DFT (PBEsol) predicts that a neutral indium-on-scandium antisite defect in ScPtIn (P31m) (27-atom cell, from the pure elements) has an energy of formation of 1.65 eV. r2SCAN meta-GGA predicts that a nitrogen substitutional on carbon (site 1 of 3) in Ge$_2$Si$_3$C$_3$Sn$_2$ (P3m1) (1 in 9) (remark: doubtful: it includes the strain energy of another functional's geometry) has an energy of substitution of -0.35 eV. DFT (PBEsol) predicts that the (010) surface of PbSi2Ge3 (Imm2) (18.3 Å film) has an E$_{surf}$ of 1.04 J/m2. HSE06@PBE predicts that the (100) surface of SiO2 (P21) (13.1 Å film) has an ionization energy of 7.83 eV. Experimentally, SiO2 (amorphous) has an ionisation energy of 9.4 eV. MS2 predicts that chalcopyrite CuBSe2 (I-42d) (remark: doubtful: it includes the strain energy of another functional's geometry) has an E$_{form}$ of -0.11 eV/atom. DFT (PBEsol) predicts that ScGa$_3$O$_6$ (R3) has a theoretical energy gap of 3.30 eV. MS2 predicts that CeRh$_2$P$_2$ (P4/nmm) (remark: doubtful: it includes the strain energy of another functional's geometry) has an E$_{form}$ of -1.04 eV/atom. HSE06 hybrid DFT gives ZrGeO$_4$ (I$\bar{4}$m2) a theoretical direct gap E$_g$,dir of 5.191 eV. DFT-LDA gives a neutral Se vacancy in ZrSnS3Se (P3m1) (24-atom cell, from the pure elements) (remark: doubtful: it includes the strain energy of another functional's geometry) an energy of formation of 3.47 eV. optB88-vdW gives a strontium substitutional on barium in hexagonal BaCoO$_3$ (16.7% Sr) a spin polarisation in the vicinity of the Fermi level of -71.13 %, a total magnetic moment per cell of 6 μB and a max. atomic spin moment m$_s$ of 0.777 μB. DFT (PBEsol) gives BiPd (P6$_3$/mmc) a lattice constant a of 4.246 Å, a c-axis length of 5.656 Å, a density ρ of 11.86 g/cc, a mean nearest-neighbour (NN) spacing of 2.829 Å and a shortest interatomic distance of 2.828 Å. Measurements on it find a = 4.23, c = 5.69 Å (diffraction) and a density of 11.88 g/cm³ (sobolevskite, X-ray density). DFT (PBE) predicts that a carbon substitutional on nitrogen (next to 1 In, 3 Sc and 2 Y) in YSc$_2$InN$_4$ (I$\bar{4}$m2) (1 in 16) (remark: doubtful) has a total magnetic moment per cell of 0.479 μB and a max. atomic spin moment m$_s$ of 0.141 μB. PET-MAD-S 1.6+D3(BJ) (machine-learned potential) gives ZrSnSSe3 (Cm) an E$_{form}$ of -1.05 eV/atom. optB88-vdW predicts that a neutral oxygen vacancy (4-fold site) in ZrO$_2$ (Pca2$_1$) (24-atom cell) has a theoretical width of the largest electronic gap close to E$_F$ of 2.274 eV and a theoretical ε(lowest unoccupied) − ε(highest occupied) of 1.106 eV. As measured, ZrO2 (phase not stated) has a band gap of 5.8 eV (gate oxide). r²SCAN+rVV10 predicts that the (11-20) surface of LiSbTe2 (P-3m1) (8.5 Å film) has an ionization energy of 4.83 eV. DFT (PBE) predicts that the (110) surface of TaRu2Al (P4/mmm) (4.4 Å film) has a work function Φ of 4.63 eV.